Compound & Symmetry & Case & experiment & Functional & Remark & Result \\
\hline
cubic tungstia & - & -1% uniaxial strain along [001] & - & MACE-MPA-0 (machine-learned potential) & without LO-TO splitting & highest-frequency Γ mode without LO–TO splitting 615 cm⁻¹ \\
YSc4InN6 & Cm, no. 8 & -3% uniaxial strain along [010] & - & r2SCAN & - & atomic volume 12.1 A^3/atom \\
CuNbO3 & R-3, no. 148 & - & - & PBE+U & doubtful: it includes the strain energy of another functional's geometry & energy relative to the R-3c phase -11.79 meV per atom \\
Ga3AlSb2As2 & Cm, no. 8 & - & - & PET-MAD-S 1.6 (machine-learned potential) & - & formation energy from the elements -0.32 eV/atom \\
NaCl-type caesium iodide & - & - & CsI (B2 (CsCl-type), Pm-3m): band gap = 6.3 eV & GW (G0W0@PBE) & - & calculated Eg (direct) 5.950 eV \\
CaCu5-type SrCu5 & - & - & volume = 16.21 Å³/atom (diffraction) & PET-OMat-S (machine-learned potential) & - & atomic volume 16.1 A^3/atom \\
MoS2 & - & sheet, +1.5% uniaxial strain in its plane, at right angles to a shortest lattice vector & - & SevenNet-l3i5 (machine-learned potential) & - & total energy per atom referenced to zero strain 1.851 meV per atom; σ2D (uniaxial, tensile positive) 1.345 N/m \\
MnCoNi2 & Pmmm, no. 47 & - & - & PBEsol & - & formation energy from the elements 0.01 eV/atom \\
InAl2SbAs2 & Imm2 & - & - & SCAN & - & calculated E_gap 0.68 eV \\
InGaAlAs3 & P3m1, no. 156 & - & - & PBE & doubtful & shear modulus (VRH average) 30.48 GPa; Young's modulus (Voigt–Reuss–Hill average) 77.72 GPa; elastic stiffness coefficient c11 100.0 GPa; elastic stiffness coefficient c12 42.35 GPa; elastic stiffness coefficient c13 28.72 GPa; elastic stiffness coefficient c33 118.8 GPa \\
titanium & P6/mmm, no. 191 & - & bulk modulus = 111 GPa (polycrystal, resonant ultrasound) & GFN1-xTB (tight binding) & - & K0 143 GPa \\
InGa3 & P6_3/mmc, no. 194 & - & - & PBE & doubtful & DOS near EF (about ±0.2 eV) 0.368 states/eV per atom \\